First-principles data

formula & space group & case & theory & remark & result & measured \\
\hline
TaNBr & P3m1 & - & PBE+D3(BJ) & - & unit-cell edge length a 3.252 Å; length of lattice vector c 22.45 Å; density 8.879 g/cm^3; mean nearest-neighbour distance 2.271 Å; distance from nitrogen to the closest atom in its first coordination shell 1.707 Å; longest N–neighbour distance in the first coordination sphere 2.066 Å & - \\
TiGeSi & Fdd2 & pressurized to 3 GPa & DFT-PBE & - & unit-cell edge length a 4.896 Å; unit-cell parameter b 8.648 Å; length of lattice vector c 8.390 Å; density 5.556 g/cm^3; mean nearest-neighbour distance 2.577 Å; distance from titanium to the closest atom in its first coordination shell 2.578 Å & - \\
TaWMoP$_{3}$ & R3 & - & DFT-PBE & - & unit-cell edge length a 5.667 Å; length of lattice vector c 9.725 Å; density 10.20 g/cm^3; mean nearest-neighbour distance 2.481 Å & - \\
thorium digermanide & I4$_{1}$/amd & (001) in-plane biaxial strain of -1.5% & DFT (r2SCAN) & - & unit-cell edge length a 3.978 Å; length of lattice vector c 17.17 Å; density 9.220 g/cm^3; mean nearest-neighbour distance 2.712 Å; distance from germanium to the closest atom in its first coordination shell 2.499 Å; longest Ge–neighbour distance in the first coordination sphere 2.780 Å & unstrained ThGe2 (ZrSi2 type, Cmcm): density 8.64 g/cm³ (pycnometry); unstrained ThGe2 (α (α-ThSi2 type), I41/amd): a = 4.106, c = 14.193 Å (x-ray diffraction) \\
InP3O9 & Cc & -1.5% biaxial strain in the (001) plane & DFT (r2SCAN) & - & unit-cell edge length a 13.41 Å; unit-cell parameter b 6.512 Å; length of lattice vector c 9.741 Å; density 3.442 g/cm^3; mean nearest-neighbour distance 1.553 Å; distance from oxygen to the closest atom in its first coordination shell 1.476 Å & unstrained InP3O9 (monoclinic, Cc): density 3.44 g/cm³ (calculated from lattice parameters) \\
BaGa$_{2}$H$_{2}$ & P-3m1 & - & DFT (r2SCAN) & - & unit-cell edge length a 4.514 Å; length of lattice vector c 4.958 Å; density 5.292 g/cm^3; distance from barium to the closest atom in its first coordination shell 2.685 Å; longest Ba–neighbour distance in the first coordination sphere 2.685 Å & a = 4.529, c = 4.899 Å \\
In$_{2}$GaSeS$_{3}$ & P3m1 & - & r²SCAN+D3(BJ) & - & unit-cell edge length a 3.946 Å; length of lattice vector c 12.80 Å; density 4.565 g/cm^3; mean nearest-neighbour distance 2.453 Å; distance from sulfur to the closest atom in its first coordination shell 2.294 Å; longest S–neighbour distance in the first coordination sphere 2.721 Å & - \\
Bi$_{3}$SbTe$_{6}$ & R3m & (0001) in-plane biaxial strain of -2% & PBE+D3(BJ) & - & unit-cell edge length a 4.266 Å; length of lattice vector c 61.70 Å; density 7.757 g/cm^3; mean nearest-neighbour distance 3.065 Å; distance from bismuth to the closest atom in its first coordination shell 3.047 Å; longest Bi–neighbour distance in the first coordination sphere 3.223 Å & - \\
FeIr$_{3}$Sn$_{4}$ & R3 & (0001) in-plane biaxial strain of +2.4% & DFT-PBEsol & not the ground state & unit-cell edge length a 7.443 Å; length of lattice vector c 8.555 Å; density 13.44 g/cm^3; mean nearest-neighbour distance 2.650 Å; distance from iridium to the closest atom in its first coordination shell 2.652 Å; longest Ir–neighbour distance in the first coordination sphere 3.457 Å & - \\
Ge2SeTe & P3m1 & +0.75% uniaxial strain along [11-20] & DFT-PBEsol & - & unit-cell edge length a 4.043 Å; length of lattice vector c 20.20 Å; density 6.099 g/cm^3; mean nearest-neighbour distance 2.738 Å; distance from tellurium to the closest atom in its first coordination shell 2.804 Å; longest Te–neighbour distance in the first coordination sphere 3.100 Å & - \\
WMo$_{3}$S$_{4}$Se$_{4}$ & Pm & (001) in-plane biaxial strain of -1% & rev-vdW-DF2 & - & unit-cell edge length a 5.542 Å; unit-cell parameter b 3.202 Å; length of lattice vector c 12.79 Å; density 6.700 g/cm^3; mean nearest-neighbour distance 2.448 Å; distance from sulfur to the closest atom in its first coordination shell 2.405 Å & - \\
trirutile Cr$_{2}$TeO$_{6}$ & - & (001) in-plane biaxial strain of -0.75% & DFT-PBE & not the ground state & unit-cell edge length a 4.561 Å; length of lattice vector c 9.194 Å; density 5.689 g/cm^3; mean nearest-neighbour distance 1.969 Å; distance from tellurium to the closest atom in its first coordination shell 1.965 Å; longest Te–neighbour distance in the first coordination sphere 1.969 Å & unstrained Cr2TeO6 (P42/mnm): a = 4.545, c = 8.995 Å (4 K, neutron powder diffraction) \\
PbCdTe$_{2}$ & R3m & - & DFT-PBE & - & unit-cell edge length a 4.706 Å; length of lattice vector c 52.28 Å; density 5.712 g/cm^3; mean nearest-neighbour distance 2.965 Å & - \\
Ga$_{2}$AlN$_{2}$P & P3m1 & (0001) in-plane biaxial strain of -0.75% & DFT-PBE & - & unit-cell edge length a 3.373 Å; length of lattice vector c 16.97 Å; density 4.476 g/cm^3; mean nearest-neighbour distance 2.021 Å; distance from aluminum to the closest atom in its first coordination shell 1.908 Å; longest Al–neighbour distance in the first coordination sphere 2.009 Å & - \\
NaGaSi2O6 & C2/c & +1.5% uniaxial strain along [010] & DFT-PBE & - & unit-cell edge length a 9.696 Å; unit-cell parameter b 8.963 Å; length of lattice vector c 5.331 Å; density 3.694 g/cm^3; mean nearest-neighbour distance 1.743 Å; distance from gallium to the closest atom in its first coordination shell 1.952 Å & NaGaSi2O6 (C2/c): a = 9.555, b = 8.701, c = 5.269 Å (single crystal, 295 K, single-crystal X-ray diffraction, on the paper's own axes) \\
Co$_{2}$InAsO$_{6}$ & R3 & - & PBE+U & - & unit-cell edge length a 5.225 Å; length of lattice vector c 13.86 Å & - \\